crystal	space group	case	theory	result	measured
tetragonal Co1 La2 O6 Sn1	P4/mmm, no. 123	-	PBEsol	density 7.449 g/cm³; mean distance to the nearest neighbour 2.081 Å; lattice constant a 3.936 Å; lattice constant c 7.936 Å; mean distance from the Sn site to its 6 nearest neighbours 1.994 Å	-
L21 FeCo₂Ge	-	-	PBEsol	density 9.082 g/cm³	-
monoclinic Ag1 Al3 Sn1	Cm, no. 8	-	PBEsol	density 5.498 g/cm³; mean distance to the nearest neighbour 2.808 Å; lattice constant a 5.244 Å; lattice constant b 3.046 Å; lattice constant c 11.68 Å; β of the conventional cell 95.33 °	-
La2FeMnO6	Fm-3m	-	LDA	density 7.490 g/cm³; mean distance to the nearest neighbour 2.041 Å; lattice constant a 7.546 Å; mean distance from the Fe site to its 6 nearest neighbours 1.890 Å	-
ZrMoCSi	R3m	-	r²SCAN	density 6.485 g/cm³; mean distance to the nearest neighbour 2.303 Å; lattice constant a 3.268 Å; lattice constant c 18.88 Å; mean distance from the Zr site to its 3 nearest neighbours 2.283 Å	-
BiGaTe2H2	Pmm2	-	PBEsol	density 7.088 g/cm³; mean distance to the nearest neighbour 2.219 Å; lattice constant c 8.004 Å; mean distance from the Bi site to its 2 nearest neighbours 2.005 Å	-
LiSbS2	C2/c	-	PBEsol	density 4.055 g/cm³; lattice constant a 7.597 Å; lattice constant b 7.610 Å; lattice constant c 6.650 Å; β of the conventional cell 124.8 °; shortest distance from Li to another atom 2.668 Å	a = 8.021, b = 7.924, c = 6.699 Å (293 K, powder X-ray diffraction, on the paper's own axes)
cubic Pt4 Sr1 Zr1	F4̄3m, no. 216	-0.75% (110) biaxial strain	PBEsol	density 14.71 g/cm³; mean distance to the nearest neighbour 2.803 Å; shortest distance from Pt to its first shell of neighbours 2.656 Å; longest distance from Pt to its first shell of neighbours 2.704 Å; strain normal to the (110) plane 0.830 %	-
tetragonal Al1 In1 N4 Sc2	I4̄m2, no. 119	-	PBE	density 5.310 g/cm³; mean distance to the nearest neighbour 2.145 Å; lattice constant a 4.521 Å; lattice constant c 8.805 Å; mean distance from the Al site to its 6 nearest neighbours 2.197 Å	-
tetragonal Au1 In2 Sn2	I4/mmm, no. 139	-	PBEsol	density 9.195 g/cm³; mean distance to the nearest neighbour 3.111 Å; lattice constant a 3.292 Å; lattice constant c 22.12 Å; mean distance from the Au site to its 12 nearest neighbours 3.091 Å	-
cubic molybdenum	Im3̄m, no. 229	-	PBEsol	density 10.37 g/cm³; mean distance to the nearest neighbour 2.713 Å; lattice constant a 3.132 Å; mean distance from the Mo site to its 8 nearest neighbours 2.713 Å	density = 10.2 g/cm³ (cubic), a = 3.15 Å (bcc, 298 K)
Ba2ZrTiO6	Fm-3m	-	PBEsol	density 6.217 g/cm³; mean distance to the nearest neighbour 2.176 Å; lattice constant a 8.166 Å; mean distance from the Ba site to its 12 nearest neighbours 2.888 Å	-
monoclinic Co1 Ge2 Ni3 Si2	Pm, no. 6	-	PBEsol	density 7.345 g/cm³; mean distance to the nearest neighbour 2.288 Å; lattice constant a 5.292 Å; lattice constant b 3.259 Å; lattice constant c 5.722 Å; β of the conventional cell 90.06 °	-
B2 CuPd	Pm3̄m, no. 221	-	PBE	density 10.26 g/cm³; mean distance to the nearest neighbour 2.615 Å; lattice constant a 3.019 Å; mean distance from the Pd site to its 8 nearest neighbours 2.615 Å	a = 2.96 Å (β, cP2)
hexagonal B1 F10 P1 Sr1	P6̄2m, no. 189	-	PBE	density 2.961 g/cm³; mean distance to the nearest neighbour 1.616 Å; lattice constant a 10.17 Å; lattice constant c 5.996 Å; mean distance from the Sr site to its 9 nearest neighbours 2.595 Å	-
orthorhombic Ca1 F4 Mg1	Cmc2₁, no. 36	-	PBE	density 2.991 g/cm³; mean distance to the nearest neighbour 2.047 Å; lattice constant a 3.861 Å; lattice constant b 14.83 Å; lattice constant c 5.444 Å; shortest distance from Mg to another atom 1.947 Å	-
cubic perovskite lead titanium oxide	-	-	PBEsol	density 8.345 g/cm³; mean distance to the nearest neighbour 2.123 Å; lattice constant a 3.921 Å; shortest distance from Pb to another atom 2.773 Å	a = 3.96 Å (cubic perovskite); PbTiO3 (macedonite, tetragonal perovskite, P4mm): density = 7.82 g/cm³
trigonal Al1 N3 Sc1 Y1	P3m1, no. 156	-	LDA	density 5.102 g/cm³; mean distance to the nearest neighbour 2.194 Å; lattice constant a 3.157 Å; lattice constant c 7.651 Å; mean distance from the Y site to its 6 nearest neighbours 2.326 Å	-
monoclinic Co1 Ge4 Ni2 Ru1	Pm, no. 6	-	PBEsol	density 8.799 g/cm³; mean distance to the nearest neighbour 2.357 Å; lattice constant a 5.552 Å; lattice constant b 3.177 Å; lattice constant c 6.076 Å; β of the conventional cell 90.30 °	-
trigonal Ni1 Rh1 Ru2	P3m1, no. 156	-	PBE	density 11.39 g/cm³; mean distance to the nearest neighbour 2.588 Å; lattice constant a 2.701 Å; lattice constant c 8.393 Å; mean distance from the Rh site to its 12 nearest neighbours 2.672 Å	-
cubic PZT 50/50	Fm3̄m, no. 225	pressurized to 2.5 GPa	r²SCAN	density 8.248 g/cm³; mean distance to the nearest neighbour 2.145 Å; shortest distance from Pb to another atom 2.849 Å	-
rhombohedral Al5 Co1	R3̄c, no. 167	-	PBEsol	density 3.737 g/cm³; mean distance to the nearest neighbour 2.678 Å; lattice constant a 4.672 Å; lattice constant c 27.33 Å; mean distance from the Co site to its 12 nearest neighbours 2.722 Å	-
hexagonal antimony(III) selenide	P6₁, no. 169	-	PBEsol	density 5.276 g/cm³; mean distance to the nearest neighbour 2.619 Å; lattice constant a 7.635 Å; lattice constant c 17.97 Å; mean distance from the Sb site to its first shell of neighbours 2.805 Å	Sb2Se3 (Pnma): density = 5.848 g/cm³
trigonal Al5 Ga1 Sb6	P3m1, no. 156	-	PBEsol	density 4.429 g/cm³; mean distance to the nearest neighbour 2.665 Å; lattice constant a 4.359 Å; lattice constant c 21.31 Å; mean distance from the Sb site to its 4 nearest neighbours 2.667 Å	-
L12 Pd₃Fe	-	+2.4% (001) biaxial strain	PBE	density 10.43 g/cm³; mean distance to the nearest neighbour 2.741 Å; shortest distance from Fe to its first shell of neighbours 2.741 Å; longest distance from Fe to its first shell of neighbours 2.815 Å; strain normal to the (001) plane -3.058 %	-
altaite (lead(II) telluride)	-	-	PBE	density 7.873 g/cm³; mean distance to the nearest neighbour 3.281 Å; lattice constant a 6.561 Å; mean distance from the Pb site to its 6 nearest neighbours 3.281 Å	density = 8.16 g/cm³ (300 K), a = 6.46 Å (cubic, 298 K)
NbMoO4	Pmn21	-	r²SCAN	density 6.141 g/cm³; mean distance to the nearest neighbour 1.977 Å; lattice constant a 2.817 Å; lattice constant b 9.853 Å; lattice constant c 4.926 Å; mean distance from the Mo site to its 6 nearest neighbours 2.028 Å	-
monoclinic niobia	C2/m, no. 12	-	PBE	density 3.448 g/cm³; mean distance to the nearest neighbour 1.864 Å; lattice constant a 8.542 Å; lattice constant b 6.729 Å; β of the conventional cell 130.0 °; mean distance from the Nb site to its 5 nearest neighbours 1.943 Å	Nb2O5 (phase not stated): density = 4.47 g/cm³ (theoretical (fully dense))
tetragonal Pb1 S5 Sn4	I4/mmm, no. 139	-	r²SCAN	density 5.580 g/cm³; mean distance to the nearest neighbour 2.809 Å; lattice constant a 4.133 Å; lattice constant c 29.36 Å; mean distance from the S site to its 6 nearest neighbours 2.927 Å	Pb1 S5 Sn4 (montesite): density = 5.66 g/cm³ (natural, massive; species status uncertain)
Ti2V2S7Se	Pm	-	PBE+D3(BJ)	density 3.910 g/cm³; mean distance to the nearest neighbour 2.386 Å; lattice constant a 5.608 Å; lattice constant b 3.239 Å; lattice constant c 11.72 Å; β of the conventional cell 90.08 °	-
tetragonal Hf1 O6 Pb2 Sn1	P4/mmm, no. 123	-	PBEsol	density 9.754 g/cm³; mean distance to the nearest neighbour 2.206 Å; lattice constant a 4.110 Å; lattice constant c 8.141 Å; mean distance from the Pb site to its 12 nearest neighbours 2.897 Å	-
Li6CS	P-6m2	-	PBEsol	density 1.454 g/cm³; shortest distance from C to its first shell of neighbours 2.075 Å	-